r2SCAN predicts that Sc2RuCu (space group P4/mmm) has a calculated Eg of 0.00 eV. r²SCAN+rVV10 gives YGaTe2 (space group R-3m) a calculated Eg of 0.00 eV. HSE06 predicts that Sc2SiI2 (space group R-3m) has a calculated Eg of 0.29 eV. r²SCAN+rVV10 predicts that Pd13Ge2 (space group P-1) has a calculated Eg of 0.00 eV. an optimally tuned hybrid with spin-orbit coupling gives stillwellite-type LaSiBO5 (space group P3_1) a calculated Eg of 8.67 eV. an optimally tuned hybrid with spin-orbit coupling gives Sc2GeO5 (space group C2/c) a calculated Eg of 7.31 eV. rev-vdW-DF2 predicts that ilmenite LiNbO3 has a calculated Eg of 3.91 eV. Measurements on LiNbO3 (R3c) find an optical gap of 3.7 eV (298 K). HSE06 predicts that Ba2BiNbO6 (space group R-3) has a calculated Eg of 3.15 eV. In experiments on Ba2BiNbO6 (double perovskite, R-3), the band gap is 2.8 eV (film, 300 K, UV-vis-NIR absorption). HSE06 predicts that GdTiTaO6 (space group P312) has a calculated Eg of 5.08 eV. G0W0 with spin-orbit coupling predicts that Ba5Sb4 (space group Cmce) has a calculated Eg of 0.97 eV. HSE06 gives MoTeS (space group P-3m1) a calculated Eg of 0.51 eV. HSE06 predicts that CaMg2F6 (space group C2/m) has a calculated Eg of 9.35 eV.